DFT-r2SCAN predicts that L12 Pd3Sn (-1.5% isotropic strain within the (111) plane) (remark: without LO-TO splitting) has a highest phonon wavenumber at q = 0 (without LO–TO splitting) of 215 1/cm. BLYP gives HfAl2 in Cmmm, no. 65 a V/N of 18.5 Å3/atom. DFT-PBEsol predicts that TaRuVN3 in P3, no. 143 has a DOS within ~0.4 eV of EF of 0.568 states/eV per atom. DFT-HSE06 predicts that Ga3AlSb3N in Pmm2 has a V/N of 23.0 Å3/atom. PET-MAD-S 1.6+D3(BJ) (machine-learned potential) predicts that Al5As2P3 in R3m, no. 160 (-0.75% isotropic strain within the (0001) plane) has a V/N of 20.9 Å3/atom. B3PW91 predicts that Mg2HfTiN4 in P2/m, no. 10 (+1% [001] uniaxial strain) has a computed minimum vertical band gap of 2.019 eV. LAK gives beta-Ti3Au a formation enthalpy of -0.30 eV atom⁻¹. SevenNet-0 (machine-learned potential) predicts that Sr3PbSe4 in P4/mmm, no. 123 has a formation enthalpy of -1.70 eV atom⁻¹. Experimentally, ScB2C2 (Pbam) has a density of 3.35 g/cm³ (from unit cell). DFT-r2SCAN gives ScB2C2 in I4/mcm a mass per unit volume of 3.307 g/cc, an average nearest-neighbor distance of 1.708 Å, a unit-cell parameter a of 5.258 Å, a c of 6.582 Å and an average of the 16 shortest interatomic distances from the Sc site of 2.594 Å. MACE-MPA-0 (machine-learned potential) predicts that Pb2SnMgSe4 in Pm, no. 6 has a formation enthalpy of -0.59 eV atom⁻¹. DFT-PBEsol gives V6GeAs in Pm-3, no. 200 a Voigt-Reuss-Hill Poisson ratio ν_VRH of 0.296, an aggregate compressional wave velocity VP of 6.800 km s⁻¹, a transverse acoustic velocity vT in polycrystalline form of 3.663 km s⁻¹ and a Debye temperature from elastic constants of 519.3 K. DFT-HSE06 gives LuMoO4F in P-1, no. 2 a computed bandgap energy of 5.55 eV. DFT-r2SCAN gives NaLi2Se3S6 in Imm2, no. 44 a mass per unit volume of 2.909 g/cc, an average nearest-neighbor distance of 2.297 Å, a unit-cell parameter a of 6.883 Å, a b-axis lattice constant of 10.57 Å, a c of 7.315 Å and a mean nearest-neighbor distance dNN(Se) of 2.138 Å. DFT-r2SCAN predicts that Sc2YAl2N5 in R3m, no. 160 (-1.5% isotropic strain within the (0001) plane) has a V/N of 10.5 Å3/atom. As measured, CaGeP2O8 (C2/c) has a volume of 11.48 Å³/atom (293 K, diffraction). SCAN+rVV10 gives CaGeP2O8 in C2/m a V/N of 11.3 Å3/atom. WC gives Mn2AuGe in P4/mmm, no. 123 (remark: doubtful: the result may owe much to the strain of another method's geometry) a net spin moment of 1.79 μB per atom.